orthorhombic BaPbHf₂O₆ (#25) | SevenNet-l3i5 (machine-learned potential) | VRH shear modulus G: 76.25 GPa | Young's modulus (Voigt–Reuss–Hill average): 194.3 GPa | VRH Poisson's ratio: 0.274 | polycrystalline P-wave velocity: 5.221 km/s | transverse wave speed cT in a polycrystalline solid: 2.912 km/s | Debye temperature derived from elastic moduli: 393.8 K
monoclinic Mg₂HfZrN₄ (#10), +2% biaxial strain parallel to (001), zero out-of-plane strain | rev-vdW-DF2 (remark: doubtful) | electron effective mass m*: 0.40 m₀
triclinic C₁₆H₄I₄N₄ (#2) | rVV10 | atomic volume: 14.8 A^3/atom
C2Cl4N3P (Cmcm), at 2 GPa | r2SCAN+D3(BJ) (remark: without LO-TO splitting) | maximum zone-center phonon frequency (no LO-TO splitting): 1554 1/cm
FeCoPtNi (P2/m) | PBEsol | magnetic moment per atom: 1.36 Bohr magnetons per atom [experiment: FeCoPtNi (alloy, Fm-3m): saturation moment per atom = 1.452 μB (50 K, isothermal magnetization)]
cubic Pb₂SeTe (#227) | PBEsol | ΔEf: -0.45 eV atom⁻¹
trigonal SnAs₄Se₇ (#164), uniaxial strain ε = +2.4% along [112̄0] | r2SCAN+rVV10 | energy relative to the unstrained structure: 3.411 meV atom⁻¹ | uniaxial stress (+ tensile, − compressive): 1.955 GPa
monoclinic BaGd₂Se₃ (#12), -0.8% (100) biaxial strain | r2SCAN | computed bandgap: 0.00 eV
monoclinic C₂HgN₂Se₂ (#14), uniaxial strain ε = -3% along [010] | rVV10 | atomic volume: 21.3 A^3/atom
Mg2ScIn3 (Cmmm) | SG4 | atomic volume: 21.7 A^3/atom
cubic double perovskite Ba₂ZnUO₆ | LAK (remark: doubtful) | orientationally averaged effective hole mass (harmonic average): 1.341 m₀
RbAlSe2O8 (P-3m1), at 12 GPa | PBEsol | electron effective mass m*: 0.52 m₀
orthorhombic MnIrZn₄ (#71) | PBEsol (remark: not the ground state) | minimum optical phonon frequency ω_min at the Γ point (imaginary modes negative): 45.56 1/cm
rhombohedral Pb₄SnSe₂Te₃ (#160) | MACE-MPA-0 (machine-learned potential) | atomic volume: 32.7 A^3/atom
C3H20N4O10 (Fmm2), at 2 GPa | PBEsol+D3 (remark: doubtful) | orientationally averaged effective hole mass (harmonic average): 5.491 m₀
hexagonal Pb₆Se₅S (#189) | PBEsol | ΔEf: -0.49 eV atom⁻¹